formula; symmetry; system; theory; remark; result; experimental value
AgGa₂Zr; P4/mmm, No. 123; at 3 GPa; GGA-PBEsol; -; calculated band gap 0.00 eV; -
BaO₂Zn; Cmcm, No. 63; -; MACE-MPA-0 (machine-learned potential); -; volume 16.2 Å³/atom; BaO2Zn (P3121): volume 16.84 Å³/atom (diffraction)
S₁₂Sc₆Te; R3̄, No. 148; -; SOGGA; -; formation energy -1.41 eV/atom; -
RuPSe; P21/c; -; PET-OMat-S (machine-learned potential); -; lowest optical phonon at the zone centre (negative if imaginary) 126.8 cm⁻¹; -
Hf2PtSe3Te3; Cm; -3% uniaxial strain along [010]; r2SCAN+D3(BJ); without LO-TO splitting; highest zone-center phonon 222 cm-1; -
Ba₃P₂Sb₂SrZn₂; Pm, No. 6; -; PET-OMat-S (machine-learned potential); -; formation energy -0.88 eV/atom; -
Cd₄Co; I4/m, No. 87; -; HSE; without LO-TO splitting; highest zone-center phonon 196 cm-1; -
S₂V₃; I4/mmm, No. 139; at 6 GPa; rVV10; -; volume 14.1 Å³/atom; -
PtTa; Cmcm, No. 63; (010)-plane biaxial strain: -1.5%; BEEF-vdW; -; calculated band gap 0.00 eV; unstrained PtTa (phase not stated): band gap 0 eV (a metal, no gap)
NiPtRuTa; Pmmm, No. 47; -; GGA-PBEsol; -; volume 13.9 Å³/atom; -
AsGaInSb; P4mm, No. 99; (001)-plane biaxial strain: +0.75%; SevenNet-0 (machine-learned potential); -; "energy relative to the unstrained cell 0.237 meV/atom; mean in-plane stress, positive in tension 0.199 GPa"; -
KNaMg2Si4O10F2; C2/m; -3% uniaxial strain along [100]; PET-MAD-S 1.6 (machine-learned potential); -; "energy relative to the unstrained cell 6.870 meV/atom; uniaxial stress, positive in tension -6.054 GPa"; -
SrAuSi; P-6m2; -; optPBE-vdW; -; "elastic constant C13 40.09 GPa; elastic constant C33 67.70 GPa; elastic constant C44 27.55 GPa; Poisson's ratio (Hill average) 0.298; longitudinal speed of sound in a polycrystal 3.769 km/s; transverse speed of sound in a polycrystal 2.022 km/s"; -
Ag₃AuBa₄Sb₄; C2, No. 5; -; r²SCAN; -; "density 6.753 g/cm³; mean distance to the nearest neighbour 3.059 Å; lattice constant a 6.772 Å; lattice constant b 16.70 Å; lattice constant c 6.772 Å; β of the conventional cell 90.21 °"; -
Co₂IrV₃; C2/m, No. 12; -; r²SCAN; -; "mean distance from Ir to its 12 nearest neighbours 2.610 Å; mean distance from Co to its 12 nearest neighbours 2.575 Å"; -
BaRuCoAs2; I-4m2; -; MACE-MPA-0 (machine-learned potential); -; volume 21.3 Å³/atom; -
CaHf₂Pt₃; P4/mmm, No. 123; -; WC; -; density of states within about 0.2 eV of the Fermi level 0.597 states/eV per atom; -
V5Al; Cmmm; -; GGA-PBEsol; -; "density of states within about 0.2 eV of the Fermi level 0.978 states/eV per atom; shear modulus (Hill average) 63.76 GPa; Young's modulus (Hill average) 170.9 GPa; Poisson's ratio (Hill average) 0.340; longitudinal speed of sound in a polycrystal 6.701 km/s; transverse speed of sound in a polycrystal 3.298 km/s"; -
SnZn₂Zr₃; P4/mmm, No. 123; -; SOGGA; -; volume 18.9 Å³/atom; -
TaSi; P213; -; rev-vdW-DF2; -; volume 16.0 Å³/atom; -
S₃Sc₂; C2/c, No. 15; -; GGA-PBEsol; -; volume 20.5 Å³/atom; -
PtS₁₀Sn₂Zr₂; P3̄m1, No. 164; -; HSE06+D3(BJ); -; formation energy -1.10 eV/atom; -
IrNb₂Ti₃; R3̄m, No. 166; -; revTPSS; -; density of states within about 0.2 eV of the Fermi level 0.979 states/eV per atom; -
LaO₄Sb; I4₁/a, No. 88; -; HSE; -; calculated band gap 4.68 eV; -
ordered Hf₀.₇₅Ti₀.₂₅C; I4/mmm, No. 139; -; GGA-PBEsol; -; resistivity at 300 K 16.9 μΩ cm; -
CdSe₄Sn₃; Pm3̄m, No. 221; -; r²SCAN; -; bulk modulus 56 GPa; -
CoCrSe₂; P3̄1m, No. 162; -; r²SCAN; doubtful; bulk modulus 99 GPa; -
C₂N₃Nb₄V; P6̄m2, No. 187; -; MACE-MPA-0 (machine-learned potential); -; volume 10.8 Å³/atom; -
AlGaO₄S₂Y₂; I4mm, No. 107; -; r2SCAN+rVV10; -; calculated band gap 3.14 eV; -
Cu₂SrZr; P4/mmm, No. 123; -; PET-OMat-S (machine-learned potential); -; volume 21.4 Å³/atom; -
Ni₂Sc₃Zn; P4/mmm, No. 123; (100)-plane biaxial strain: -2.4%; HSE; without LO-TO splitting; highest zone-center phonon 285 cm-1; -
BaHfSe3; P-1; -; r²SCAN; -; electron effective mass 0.29 m_e; -